Calculated properties

At the LDA level, a (001) film of InP (about 14 Å thick, with Al for the outermost In) shows a WF of 5.07 eV.
According to PBE, a (110) slab of PbSnS2 in Pmc21 (5.9 Å slab) has an ionization potential of 4.50 eV.
According to r2SCAN, a (111) surface slab of Au (thickness: approx. 12 Å) has a calculated energy band gap of 0.00 eV.
At the PBE level, a (11-20) slab of HfAuGa in P-6m2 (6.7 Å slab) shows a mean NN distance of 2.738 Å, a film thickness measured between the outermost atomic centers of 5.063 Å and a smallest interatomic separation of 2.647 Å.
According to MACE-MPA-0 (machine-learned potential), a (110) slab of CdSnP2 chalcopyrite (6.3 Å slab) has a γ_surf of 0.55 J/m².
At the rigid-ion Morse (force field) level, a (10-10) slab of B4 MgO (5.7 Å slab) shows a γ_surf of 1.21 J/m². Experiment gives MgO (Fm-3m) a mean surface energy of 1 J/m² (298 K).
At the LDA level, a (100) slab of matlockite-type BaFCl in P4/nmm (6.6 Å slab) shows an ionization potential of 6.22 eV.
According to PET-OMAD-S (machine-learned potential), δ-TiH2 in Fm-3m has an atomic volume of 7.0 Å³/atom. Measurements on TiH2 (Fm-3m) find a volume of 7.25 Å³/atom (diffraction).
At the PBE level, IrNi2Au in Pmmm shows a lattice parameter along the a axis of 2.731 Å, a unit-cell parameter b of 3.579 Å, a lattice parameter c of 5.576 Å, a D_calc of 15.43 g/cc, a mean NN distance of 2.577 Å and a smallest interatomic separation of 2.504 Å.
At the LDA level, a Bi-for-Ge substitution in MgAgAs-type TiPtGe (1 out of 8) (remark: doubtful: it includes the strain energy of another functional's geometry) shows an energy of substitution of 2.05 eV.
At the revPBE level, In3GaO6 in R3 (remark: doubtful: it includes the strain energy of another functional's geometry) shows a mixing energy relative to Ga2O3 and In2O3 in the R-3c structure of 20.19 meV per atom.
At the HSE06@PBE level, GaBO2S in Ima2 shows a calculated energy band gap of 2.68 eV.
According to PBEsol, ScInO3 in R3c has a lattice parameter along the a axis of 5.396 Å, a lattice parameter c of 14.40 Å, a D_calc of 5.701 g/cc, a mean NN distance of 2.070 Å and an average distance from Sc to its 6 nearest neighbors of 2.123 Å.
According to HSE06, GaAlInP3 in P3m1 has a calculated energy band gap of 2.00 eV.
According to PBEsol, As substituting for Si (site 1 of 2) in PtPdSi2 in P21/m (under -3% of biaxial strain in the (010) plane (on the ordered crystal's own axes), 1 in 16) has a lattice parameter along the a axis of 5.376 Å, a unit-cell parameter b of 3.715 Å, a lattice parameter c of 5.799 Å, a mean dopant–neighbour distance over the 8 closest atoms of 2.644 Å and an atomic volume change ΔΩ/Ω0 of 0.783 %.
According to PBE, a neutral missing Hf atom (15-fold site) in Hf5Ga3 in P63/mcm (Ga-rich case, periodic cell with 32 atoms) (remark: doubtful: it includes the strain energy of another functional's geometry) has a ΔEf of 2.76 eV.
According to PBE, the (110) surface of Au2CuSn in P4mm (10.1 Å film) has a WF of 4.53 eV.
According to PBEsol, Al substituting for Si (site 5 of 11) in PbSi11 in P3m1 (1 in 44) has an energy of substitution of 0.51 eV.
At the PET-OMat-S (machine-learned potential) level, TaB2 in Cmmm shows an atomic volume of 9.2 Å³/atom. In experiments on TaB2 (P6/mmm), the volume is 8.98 Å³/atom (diffraction).
According to PBEsol, a (11-20) surface slab of Na2HCl (roughly 7 Å in thickness, a {110} face of the cubic parent, outermost chlorine substituted with bromine) has an ionization potential of 5.00 eV.
At the optB88-vdW level, the (010) surface of WMoC in Pna21 (12.2 Å film) shows an average DOS within approximately ±0.2 eV of the Fermi level of 0.582 states/eV per atom.
According to PBEsol, an atomically thin sheet of Sn3PtS2Se6 (remark: doubtful) has an ionization potential of 5.87 eV.
At the PBE level, ScAlN2 in R-3m shows a mean high-frequency relative permittivity of 8.030 and a directionally averaged long-wavelength refractive index of 2.834.
At the PBE+D3(BJ) level, In3AlGa2Se6 in Cm shows an E_form of -0.49 eV/atom.